When a film, in (10-10) orientation, of GdPt2In (approx. thickness 8 Å, Dy instead of the outermost Gd) is calculated with PBEsol, the density of states within about 0.2 eV of the Fermi level is 1.356 states/eV per atom, the spin polarisation near the Fermi level is -63.60 % and the largest spin moment on one atom is 6.921 μB.
When a (10-10) film of Y3PSe2 (about 14 Å thick ({211} on the underlying cubic axes), with Sc for the outermost Y) is calculated with HSE06, the density of states within about 0.2 eV of the Fermi level is 0.322 states/eV per atom.
We ran HSE06 on the (101) surface of YCu4Zn2 (I4/mmm) (7.8 Å film) and found that its density of states within about 0.2 eV of the Fermi level is 0.468 states/eV per atom.
We ran PBEsol on the (100) surface of HfTiZnGa (I-4m2) (6.2 Å film) and found that its density of states within about 0.2 eV of the Fermi level is 1.216 states/eV per atom.
We ran HSE06 on CeAl (Cmcm) and found that its density of states within about 0.2 eV of the Fermi level is 0.293 states/eV per atom, its spin polarisation near the Fermi level is 22.20 % and its largest spin moment on one atom is 0.968 μB. When it is measured, the ordered moment is 1.72 μB (polycrystal, for Ce, neutron scattering).
When a Co3Pd(0001) slab (P6_3/mmc) (8.2 Å thick film) is calculated with HISS, the density of states within about 0.2 eV of the Fermi level is 0.227 states/eV per atom.
When a TaAs(11-20) slab (P6_3/mmc) (10.0 Å thick film) is calculated with r2SCAN+D3(BJ)-ATM, the density of states within about 0.2 eV of the Fermi level is 0.373 states/eV per atom.
When a Gd2CoAl4Ge2(101) slab (I4/mmm) (8.0 Å thick film) is calculated with vdW-DF2, the density of states within about 0.2 eV of the Fermi level is 0.698 states/eV per atom, the spin polarisation near the Fermi level is -15.78 % and the largest spin moment on one atom is 6.810 μB.
When PtNiZn3 (C2/c) is calculated with HSE12s+SOC, the density of states within about 0.2 eV of the Fermi level is 0.236 states/eV per atom.
When a BaGaAl(11-20) slab (P-6m2) (13.3 Å thick film) is calculated with r2SCAN+D3(BJ)-ATM, the density of states within about 0.2 eV of the Fermi level is 0.678 states/eV per atom.
When a Pt5Ge2(110) slab (C2/c) (9.9 Å thick film) is calculated with r2SCAN, the density of states within about 0.2 eV of the Fermi level is 0.527 states/eV per atom.
We ran r2SCAN on Pt2Au2Cu3 (P-1) and found that its density of states within about 0.2 eV of the Fermi level is 0.360 states/eV per atom.